formula  space group  case  theory  remark  result  experiment
LuIn3  Pm-3m  Zr-on-Lu substitution (Zr_Lu), 1/8 substitution  DFT-PBEsol  -  ΔE_sub 0.46 eV  -
AlB3N4  -  freestanding sheet  RPBE  doubtful: it includes the strain energy of another functional's geometry  mixing energy relative to isostructural BN and AlN sheets 276.8 meV atom⁻¹  -
Ta2VC3  Immm  (010) surface, 8.7 Å film  DFT-PBEsol  doubtful  density of electronic states g(E) within roughly 0.2 eV on either side of the Fermi level 0.381 states/eV per atom  -
TaNbRu6  P4/mmm  -  DFT-PBEsol  -  density of electronic states g(E) within roughly 0.4 eV on either side of the Fermi level 1.105 states/eV per atom  -
K3GaP2  C2/c  (110) surface, 21.8 Å film  HSE06@PBE  -  ionization potential (IP) 3.98 eV  -
AgAuO  Cmme  neutral Ag vacancy defect (Vac_Ag), supercell size: 24 atoms, reference: pure elements  DFT-PBEsol  -  defect formation enthalpy ΔH_f 0.35 eV  -
HfTaS2Se2  Pm  sheet, 2 layers  PBE+D3(BJ)  -  density of electronic states g(E) within roughly 0.2 eV on either side of the Fermi level 0.351 states/eV per atom  -
B1 silver chloride  -  (0 0 1) face, slab thickness = 16.3 Å  PBE0@PBE  -  computed smallest direct gap 4.575 eV  bulk AgCl (Fm-3m): smallest direct gap = 5.15 eV
D022 zirconium trialuminide  -  (1 0 0) face, slab thickness = 7.9 Å  DFT-r2SCAN  -  work function 4.25 eV  ZrAl3 (phase not stated): work function = 3.31 eV (1400 K, approximate)
AgCu2Sn  Pmn21  (100) surface, 8.9 Å film  revPBE  -  density of electronic states g(E) within roughly 0.2 eV on either side of the Fermi level 0.289 states/eV per atom  -
SnGeS4  P2/m  sheet, 1 layer  PBE+D3(BJ)  -  formation enthalpy -0.34 eV/atom  -
Zn6S5Se  P3m1  As substituting for S (site 1 of 5), 20% As  DFT-r2SCAN  -  computed largest E_g near the Fermi energy 0.831 eV; computed energy separation between the highest filled and lowest empty states 0.000 eV  -
SnC2SiO8  Imm2  -  DFT-PBEsol  -  electron effective mass m* 0.41 m_0  -
CsRbSnBr6  F-43m  (1 1 0) face, slab thickness = 11.8 Å  MACE-MPA-0 (machine-learned potential)  -  γ_surf 0.06 J m⁻²  -
AgMg3  P6_3/mmc  (0001) face, slab thickness = 9.7 Å  DFT-PBEsol  doubtful  density of electronic states g(E) within roughly 0.2 eV on either side of the Fermi level 0.383 states/eV per atom  -
In3GaSb3N  Pm  -  DFT-PBEsol  -  formation enthalpy 0.07 eV/atom  -
CoNiSi2  P4/mmm  (1 1 0) face, slab thickness = 7.8 Å  DFT-PBEsol  -  γ_surf 1.01 J m⁻²  -
WMoS3Se  -  freestanding sheet  DFT-PBE  -  computed energy gap 1.67 eV  -
alpha-SnO  P4/nmm  sheet, 3 layers  WC  -  ionization potential (IP) 4.17 eV  SnO (P4/nmm): ionisation energy = 4.65 eV (film, p-type, measured in air, photoelectron spectroscopy in air)
HfTiSiGe  Pmmm  -  DFT-PBE  -  computed energy gap 0.00 eV  -
Ni3In2S2  R-3m  neutral Ni-on-In antisite (6-fold site), 28-atom cell, from the pure elements  DFT-r2SCAN  doubtful: it includes the strain energy of another functional's geometry  defect formation enthalpy ΔH_f 2.18 eV  -
MoSi2-type Hf2Cu  -  -  DFT-PBEsol  -  density of electronic states g(E) within roughly 0.2 eV on either side of the Fermi level 0.485 states/eV per atom; ⟨v_F⟩ 4.334 10⁵ m/s  -
NiAs2O6  P-31m  (11-20) face, slab thickness = 7.3 Å  DFT-PBE  -  electron affinity 6.06 eV  -
zincblende gallium arsenide  F-43m  -  Tersoff (force field)  -  average volume per atom 22.6 Å3/atom  volume = 22.59 Å³/atom (diffraction)